* W3Fe5 (P4/mmm): r²SCAN-L density of states within about 0.2 eV of the Fermi level 0.644 states/eV per atom, spin polarisation near the Fermi level 11.85 %, largest spin moment on one atom 2.189 μB
* ordered CdS0.5Se0.5 (Pmm2): HSEsol calculated smallest direct gap 1.571 eV
* CsLuCdBr6 (P312): HSE06 hybrid DFT formation energy -1.8 eV/atom
* Co2AlSi2 (P-3m1), +1.5% biaxial strain in the (10-10) plane, other dimensions held: PBEsol+DMFT calculated band gap 0.0 eV
* AuZn2Al6 (P-62m): HSE06 hybrid DFT calculated band gap 0.0 eV
* Nb5Fe (P4/mmm), -0.8% biaxial strain in the (001) plane: r²SCAN+rVV10 volume 17 Å³/atom
* CuAl2Se3Cl (Cm): SevenNet-0 (machine-learned potential) bulk modulus 32 GPa
* AsTe2 (P21): optB88-vdW density of states within about 0.4 eV of the Fermi level 0.264 states/eV per atom
* RbBrF2 (R-3m): vdW-DF-cx electron effective mass 1.10 m_e
* ZnGa2Se2Te2 (P1): DFT-LDA volume 26 Å³/atom
* NaLiMgCl4 (P2/m): HSE06 hybrid DFT calculated band gap 6.9 eV
* Rb2ZnGeSe4 (I-42m), -2% biaxial strain in the (100) plane: DFT-LDA volume 25 Å³/atom
* K2LiAlH6 (Fm-3m), +1.6% biaxial strain in the (001) plane, other dimensions held: r²SCAN+D3(BJ)-ATM calculated band gap 3.0 eV
* HfZr3N (Pm-3m): SCAN formation energy -0.8 eV/atom
* Ta3NbW2Ru2 (Pmm2): PET-OMat-S (machine-learned potential) volume 17 Å³/atom
* V2Al3 (P-1): HSE06 hybrid DFT density of states within about 0.4 eV of the Fermi level 0.242 states/eV per atom
* Y6Si3Te2S (C2/m): rSCAN density of states within about 0.4 eV of the Fermi level 0.260 states/eV per atom
* manganese aluminum germanide (I4mm), on the lattice of MnAlSi: r2SCAN meta-GGA lowest optical phonon at the zone centre (negative if imaginary) 263.8 cm⁻¹
* TiRuGe (P-62m): r²SCAN+rVV10 density of states within about 0.2 eV of the Fermi level 0.558 states/eV per atom
* SrSc2S4 (I422), on the lattice of SrAl2S4: r²SCAN+D3(BJ)-ATM static dielectric constant 11
* gadolinium pyrosilicate (C2/m), at 20 GPa: HSE06 hybrid DFT volume 12 Å³/atom [measured: Gd2Si2O7 (P-1) at ambient pressure: volume 12.29 Å³/atom (diffraction)]
* SnGe3Se4 (P3m1): DFT-LDA volume 25 Å³/atom
* zinc cyanamide (I-42d), -1.5% uniaxial strain along [110]: rev-vdW-DF2 energy relative to the unstrained cell 0.638 meV/atom, uniaxial stress, positive in tension -0.837 GPa
* InMnGaF6 (P312): PBEsol0 shear modulus (Hill average) 11.85 GPa, Young's modulus (Hill average) 32.19 GPa, elastic constant C11 77.62 GPa, elastic constant C12 49.76 GPa, elastic constant C13 23.35 GPa, elastic constant C33 36.07 GPa